First-principles data

Task: estimate the LDA result for PtCo₃Mg₄Sb₄ (P-43m) (remark: doubtful: it includes the strain energy of another functional's geometry).
Answer: ΔE_f -0.33 eV per atom

Q: What does r2SCAN give for LaCuO (P4/nmm) (on the lattice of LaAuO) (remark: doubtful)?
A: The lowest optical phonon frequency at Γ (imaginary shown as negative) is -70.38 cm-1.

Q: What does PET-OMat-S+D3(BJ) (machine-learned potential) give for ZnSe (R3m)?
A: The mean atomic volume is 22.7 Å³/atom.
Experiment gives ZnSe (F-43m) a volume of 22.55 Å³/atom (diffraction).

Q: What does r2SCAN give for AlIn₂P₃ (Imm2)?
A: The mean atomic volume is 23.8 Å³/atom.

Task: estimate the HSE06 result for Zr2TaNbO8F2 (P2).
Answer: calculated bandgap 4.83 eV

Task: estimate the PET-OMat-S (machine-learned potential) result for Mo2B3 (Imm2).
Answer: bulk modulus B_0 297 GPa

Q: What does r²SCAN+D3(BJ)-ATM give for CdZnGeSe₄ (I-4)?
A: The ⟨ε_∞⟩ is 6.397 and the direction-averaged n(0) is 2.529.

Task: estimate the r2SCAN result for CrVB₂ (Amm2).
Answer: calculated bandgap 0.00 eV

Q: What does LDA give for HgLiCsF₆ (P3m1) (remark: doubtful: it includes the strain energy of another functional's geometry)?
A: The ΔE_f is -1.89 eV per atom.

Task: estimate the PET-OMat-S (machine-learned potential) result for GaInSb₂ (P-4m2).
Answer: ΔE_f -0.11 eV per atom

Task: estimate the r2SCAN result for Na2CuAsS4 (I-42m).
Answer: mean atomic volume 22.7 Å³/atom

Q: What does rev-vdW-DF2 give for PtScMg (Cmcm)?
A: The ΔE_f is -0.86 eV per atom.

Q: What does HSE06 give for Ta5MoN6 (P-6)?
A: The calculated bandgap is 0.00 eV.

Task: estimate the r²SCAN+SOC result for PbGeTe₄ (I422).
Answer: density of states within about 0.2 eV of the Fermi energy 0.141 states/eV per atom

Q: What does HSE06 give for indium nitride (InN) (F-43m) (under 5 GPa pressure)?
A: The mean atomic volume is 15.0 Å³/atom.
In the lab, InN (P63mc) at ambient pressure shows a volume of 15.39 Å³/atom (diffraction).

Task: estimate the PET-OMAD-S (machine-learned potential) result for IrSrGe₂ (R-3m) (biaxial ε_∥ = +2.25%, (0001) plane).
Answer: elastic strain energy 14.58 meV atom⁻¹ and average in-plane stress (tensile positive) 4.941 GPa

Task: estimate the r2SCAN result for GaB₂ (P6/mmm).
Answer: mean atomic volume 9.3 Å³/atom

Q: What does r2SCAN give for NiPSe (Pmn2₁)?
A: The crystallographic density D_x is 5.889 g/cm^3, the mean nearest-neighbor separation is 2.292 Å, the a-axis length is 3.568 Å, the lattice parameter b is 4.721 Å, the unit-cell edge length c is 5.646 Å and the mean distance between the nickel site and the 6 closest atoms is 2.368 Å.

Q: What does PET-OMat-S (machine-learned potential) give for L12 CoNi₃ (Pm-3m) (biaxial ε_∥ = +0.8%, (001) plane)?
A: The mean atomic volume is 10.9 Å³/atom.

Task: estimate the PBEsol result for Mg₃SrO₄ (Pm-3m).
Answer: ΔE_f -2.45 eV per atom

Q: What does PBEsol give for BiMn₂BaAs (I4mm) (remark: not the ground state)?
A: The bulk modulus B_0 is 65 GPa.

Task: estimate the WC result for HfAuAl (F-43m).
Answer: CBM effective mass 0.32 m₀

Q: What does r²SCAN+SOC give for AgTi₂ (I4/mmm)?
A: The density of states within about 0.2 eV of the Fermi energy is 0.602 states/eV per atom and the average v_F is 3.738 10⁵ m/s.

Q: What does Stillinger-Weber (force field) give for Zn₂CdSSe₂ (Cm) (+3% strain along [100], no Poisson relaxation)?
A: The elastic strain energy is 7.842 meV atom⁻¹ and the uniaxial normal stress (compression negative) is 3.541 GPa.